First-principles data

Within r²SCAN+rVV10, triclinic HgI7 (P-1) is found to have a formation enthalpy of -0.07 eV/atom.
Within HSE06, orthorhombic GaAl2P3 (Imm2) is found to have a formation enthalpy of -0.66 eV/atom.
Within r2SCAN, trigonal CoPd2F9 (P-3) is found to have a formation enthalpy of -1.71 eV/atom.
Within r2SCAN, tetragonal MgGeTeO6 (P42nm) is found to have a formation enthalpy of -1.79 eV/atom.
Within r²SCAN+U, triclinic Fe13Ti7O30 (P1) is found to have a formation enthalpy of -2.31 eV/atom.
Within r²SCAN+D4, rhombohedral Sc2SbI2 (R-3m) is found to have a formation enthalpy of -1.29 eV/atom.
orthorhombic Ti3NbC4 (Cmmm) was studied in r²SCAN+rVV10, where its formation enthalpy equals -0.96 eV/atom.
Within r2SCAN, orthorhombic BaPt5Ge2 (Pnma) is found to have a formation enthalpy of -0.61 eV/atom.
Within r2SCAN, AgBi3O6 (P2/m) is found to have a formation enthalpy of -0.97 eV/atom.
trigonal NaLiMgS2 (P3m1) was studied in r2SCAN, where its formation enthalpy equals -1.53 eV/atom.
Within r²SCAN+rVV10, C2N2 (Pbca) is found to have a formation enthalpy of 0.72 eV/atom.
Hf2O (Pnnm) was studied in r2SCAN, where its formation enthalpy equals -1.92 eV/atom.
Within optB86b-vdW, orthorhombic PdSn4 (Ccce) is found to have a formation enthalpy of -0.25 eV/atom. When PdSn4 (Ccce) is measured, the formation enthalpy is -135 kJ/mol.
NbV2C (Cmmm) was studied in r2SCAN, where its formation enthalpy equals -0.39 eV/atom.
Within r2SCAN, orthorhombic KTb2CuTe4 (Cmcm) is found to have a formation enthalpy of -1.38 eV/atom.
Within r²SCAN+rVV10, CsNd3Se4 (P63/mmc) is found to have a formation enthalpy of -2.07 eV/atom.
trigonal FeHfCl6 (P-31c) was studied in HSE06+D3, where its formation enthalpy equals -1.83 eV/atom.
orthorhombic YAuAl2 (Cmcm) was studied in r2SCAN, where its formation enthalpy equals -0.73 eV/atom.
Within r²SCANh, triclinic Ag2V2O7 (P-1) is found to have a formation enthalpy of -1.61 eV/atom.
Li4TiS4 (I-42m) was studied in r2SCAN, where its formation enthalpy equals -1.50 eV/atom.
Within r²SCANh, monoclinic SrGa4O7 (C2/c) is found to have a formation enthalpy of -2.33 eV/atom.
orthorhombic Ho3GaO6 (Cmc21) was studied in r2SCAN, where its formation enthalpy equals -3.51 eV/atom.
Within r²SCAN+rVV10, Ga3Se4 (P-43m) is found to have a formation enthalpy of -0.55 eV/atom.
tetragonal Ta3Si2 (P4/mbm) was studied in vdW-DF-cx, where its formation enthalpy equals -0.58 eV/atom.